Simulation summary

Zr3Ge3N8 in R3 / PBE / lattice parameter a 10.07 Å / c lattice constant 6.580 Å / crystallographic density Dx 5.198 g/cm3 / avg. NN distance rNN 1.913 Å
pyrophanite (MnO3Ti), under uniaxial strain of -1% in the [0001] direction / PBEsol / lattice parameter a 5.102 Å / c lattice constant 14.00 Å / crystallographic density Dx 4.762 g/cm3 / avg. NN distance rNN 1.925 Å / minimum distance from Mn to its nearest neighbors 2.061 Å / longest Mn–neighbour distance in the first coordination sphere 2.208 Å [experiment: unstrained MnO3Ti (R-3): density 4.54 g/cm³ (298 K); unstrained MnO3Ti (ilmenite, R-3): a = 5.138 Å (298 K)]
orthorhombic GeNiPdSi in #31, ε_biax = +1% in the (100) plane / PBE / lattice parameter a 3.285 Å / b 5.784 Å / c lattice constant 6.107 Å / crystallographic density Dx 7.610 g/cm3 / avg. NN distance rNN 2.412 Å / minimum distance from Pd to its nearest neighbors 2.469 Å
KLaSiS4 in P21/m / r2SCAN / lattice parameter a 6.612 Å / b 6.616 Å / c lattice constant 8.709 Å / crystallographic density Dx 3.049 g/cm3 / avg. NN distance rNN 2.391 Å / angle β between the conventional lattice vectors a and c 107.1 degrees [experiment: KLaSiS4 (monoclinic): density 3.127 g/cm³ (single crystal, from X-ray cell)]
CsRbPtCl6 in F-43m, at 1.5 GPa / PBE / lattice parameter a 10.03 Å / crystallographic density Dx 4.128 g/cm3 / avg. NN distance rNN 2.613 Å / minimum distance from Cs to its nearest neighbors 3.548 Å / longest Cs–neighbour distance in the first coordination sphere 3.548 Å / ΔV/V0 -10.29 %
CoV2Se4 in C2/m, +1% uniaxial strain along [100] / r2SCAN / lattice parameter a 12.86 Å / b 3.379 Å / c lattice constant 6.108 Å / crystallographic density Dx 6.688 g/cm3 / avg. NN distance rNN 2.420 Å / minimum distance from Co to its nearest neighbors 2.407 Å
scheelite-type MoO4Sr, under uniaxial strain of +2% in the [001] direction / PBE / lattice parameter a 5.442 Å / c lattice constant 12.44 Å / crystallographic density Dx 4.463 g/cm3 / avg. NN distance rNN 1.929 Å / minimum distance from Mo to its nearest neighbors 1.786 Å / longest Mo–neighbour distance in the first coordination sphere 1.786 Å [experiment: unstrained MoO4Sr (I41/a): density 4.662 g/cm³ (298 K); unstrained MoO4Sr (scheelite type, I41/a): a = 5.38, c = 11.97 Å]
trigonal ordered GaTe0.25Se0.625S0.125 in #156, under uniaxial strain of -0.5% in the [11-20] direction / PBE+D3(BJ) / lattice parameter a 3.835 Å / c lattice constant 32.13 Å / crystallographic density Dx 5.047 g/cm3 / avg. NN distance rNN 2.480 Å / minimum distance from Ga to its nearest neighbors 2.417 Å / longest Ga–neighbour distance in the first coordination sphere 2.616 Å
orthorhombic O8Ti3V in #21, under uniaxial strain of -3% in the [100] direction / PBEsol / lattice parameter a 5.171 Å / b 9.601 Å / c lattice constant 5.400 Å / crystallographic density Dx 3.995 g/cm3 / avg. NN distance rNN 1.908 Å / minimum distance from V to its nearest neighbors 1.891 Å
trigonal AlAs2Ga2P in #156, ε_biax = +0.75% in the (11-20) plane / r2SCAN / lattice parameter a 3.979 Å / c lattice constant 9.773 Å / crystallographic density Dx 4.327 g/cm3 / avg. NN distance rNN 2.417 Å / minimum distance from Ga to its nearest neighbors 2.385 Å / longest Ga–neighbour distance in the first coordination sphere 2.461 Å
Al2PAs in R3m, -2.4% biaxial strain in the (0001) plane / PBEsol / lattice parameter a 3.847 Å / c lattice constant 19.58 Å / crystallographic density Dx 3.174 g/cm3 / avg. NN distance rNN 2.372 Å / minimum distance from P to its nearest neighbors 2.360 Å / longest P–neighbour distance in the first coordination sphere 2.366 Å
rhombohedral CuGaO2 in #160 / LDA / lattice parameter a 3.215 Å / c lattice constant 15.34 Å / crystallographic density Dx 5.998 g/cm3 / avg. NN distance rNN 1.882 Å / minimum distance from Ga to its nearest neighbors 1.830 Å / longest Ga–neighbour distance in the first coordination sphere 1.938 Å [experiment: CuGaO2 (R-3m): density 6.034 g/cm³ (X-ray)]
AuTlSe2 in I-4m2, +1% biaxial strain in the (001) plane / r2SCAN / lattice parameter a 3.814 Å / c lattice constant 14.32 Å / crystallographic density Dx 8.913 g/cm3 / avg. NN distance rNN 2.719 Å / minimum distance from Se to its nearest neighbors 2.519 Å / longest Se–neighbour distance in the first coordination sphere 2.519 Å
tetragonal O2V in #139 / PBE / lattice parameter a 9.876 Å / c lattice constant 5.820 Å / crystallographic density Dx 1.941 g/cm3 / avg. NN distance rNN 1.774 Å / shortest V–X distance (X any atom) 1.773 Å [experiment: O2V (P21/c): density 4.65 g/cm³]
tetragonal AsCdPd5 in #123, under uniaxial strain of -1.5% in the [001] direction / PBE / lattice parameter a 4.072 Å / c lattice constant 6.981 Å / crystallographic density Dx 10.32 g/cm3 / avg. NN distance rNN 2.613 Å / minimum distance from Pd to its nearest neighbors 2.510 Å / longest Pd–neighbour distance in the first coordination sphere 2.879 Å [experiment: unstrained AsCdPd5 (P4/mmm): a = 3.976, c = 6.987 Å (powder XRD)]
Ag5CuSn2 in Pm / r2SCAN / lattice parameter a 7.891 Å / b 4.683 Å / c lattice constant 7.906 Å / crystallographic density Dx 9.636 g/cm3 / avg. NN distance rNN 2.869 Å / angle β between the conventional lattice vectors a and c 97.54 degrees
monoclinic Cr3Mn2O8V in #12 / PBE+U / lattice parameter a 10.52 Å / b 6.103 Å / c lattice constant 6.101 Å / angle β between the conventional lattice vectors a and c 125.3 degrees
Sn2BiSb3Te8 in Cm, -1.5% biaxial strain in the (100) plane / rev-vdW-DF2 / lattice parameter a 28.27 Å / b 4.321 Å / c lattice constant 7.493 Å / crystallographic density Dx 6.676 g/cm3 / avg. NN distance rNN 3.066 Å / minimum distance from Te to its nearest neighbors 2.991 Å
Pb2RuNbO6 in P4/mmm, -1% biaxial strain in the (001) plane / PBE / lattice parameter a 4.012 Å / c lattice constant 8.071 Å / crystallographic density Dx 9.002 g/cm3 / avg. NN distance rNN 2.139 Å / minimum distance from O to its nearest neighbors 1.985 Å / longest O–neighbour distance in the first coordination sphere 2.051 Å
Ge3Si3N8 in P-6, -2% biaxial strain in the (0001) plane / PBEsol / lattice parameter a 7.677 Å / c lattice constant 3.022 Å / crystallographic density Dx 4.459 g/cm3 / avg. NN distance rNN 1.748 Å / minimum distance from Ge to its nearest neighbors 1.808 Å / longest Ge–neighbour distance in the first coordination sphere 1.835 Å
rhombohedral ordered Sn0.125Ge0.875 in #160, ε_biax = +1.5% in the (0001) plane / PBEsol / lattice parameter a 4.152 Å / c lattice constant 39.89 Å / crystallographic density Dx 5.244 g/cm3 / avg. NN distance rNN 2.484 Å / minimum distance from Sn to its nearest neighbors 2.588 Å / longest Sn–neighbour distance in the first coordination sphere 2.645 Å
hexagonal Al2BN3 in #186 / r2SCAN / lattice parameter a 2.949 Å / c lattice constant 14.29 Å / crystallographic density Dx 3.294 g/cm3 / avg. NN distance rNN 1.719 Å
CoNi3Ge2Si2 in P4mm / PBEsol / lattice parameter a 4.487 Å / c lattice constant 4.761 Å / crystallographic density Dx 7.560 g/cm3 / avg. NN distance rNN 2.354 Å / minimum distance from Ni to its nearest neighbors 2.306 Å / longest Ni–neighbour distance in the first coordination sphere 2.719 Å
monoclinic F5Li2Ni in #15 / PBE+U / lattice parameter a 10.04 Å / b 4.933 Å / c lattice constant 7.252 Å / angle β between the conventional lattice vectors a and c 112.7 degrees
monoclinic Ag3K2Na3Se4 in #8, ε_biax = +1% in the (001) plane / PBE / lattice parameter a 17.81 Å / b 4.685 Å / c lattice constant 9.756 Å / crystallographic density Dx 3.710 g/cm3 / avg. NN distance rNN 2.783 Å / minimum distance from Se to its nearest neighbors 2.482 Å
trigonal Fe4O7Si in #143 / PBE+U / lattice parameter a 7.922 Å / c lattice constant 4.860 Å
KLuS2 in R-3m / PBEsol / lattice parameter a 3.912 Å / c lattice constant 21.73 Å / crystallographic density Dx 4.810 g/cm3 / avg. NN distance rNN 2.797 Å [experiment: a = 3.949 Å (X-ray diffraction)]
hexagonal O7P2Si in #176, ε_biax = -1.5% in the (0001) plane / PBEsol / lattice parameter a 4.668 Å / c lattice constant 12.11 Å / crystallographic density Dx 2.937 g/cm3 / avg. NN distance rNN 1.549 Å / minimum distance from O to its nearest neighbors 1.519 Å / longest O–neighbour distance in the first coordination sphere 1.569 Å [experiment: unstrained O7P2Si (AIII, monoclinic, P21/c): density 3.046 g/cm³ (single crystal, X-ray density, X-ray diffraction)]
hexagonal NbSe2SnTe2 in #187, 3 GPa / PBE+D3(BJ) / lattice parameter a 3.661 Å / c lattice constant 12.21 Å / crystallographic density Dx 7.320 g/cm3 / avg. NN distance rNN 2.759 Å / mean bond length between the Sn site and its 6 nearest neighbours 2.746 Å
rhombohedral NiRuSi4 in #166, 2.5 GPa / PBEsol / lattice parameter a 3.840 Å / c lattice constant 19.32 Å / crystallographic density Dx 5.496 g/cm3 / avg. NN distance rNN 2.339 Å
Ba2NF in P-3m1, +3% biaxial strain in the (0001) plane / PBE / lattice parameter a 4.034 Å / c lattice constant 6.890 Å / crystallographic density Dx 5.262 g/cm3 / avg. NN distance rNN 2.843 Å / minimum distance from F to its nearest neighbors 3.017 Å / longest F–neighbour distance in the first coordination sphere 3.017 Å
rock-salt BrNa, 1.5 GPa / r2SCAN / lattice parameter a 5.817 Å / crystallographic density Dx 3.472 g/cm3 / avg. NN distance rNN 2.909 Å / minimum distance from Na to its nearest neighbors 2.909 Å / longest Na–neighbour distance in the first coordination sphere 2.909 Å / ΔV/V0 -5.700 % [experiment: BrNa (cubic, Fm-3m) at ambient pressure: a = 5.96 Å (single crystal); BrNa (rock salt, Fm-3m) at ambient pressure: density 3.203 g/cm³ (298 K, X-ray density)]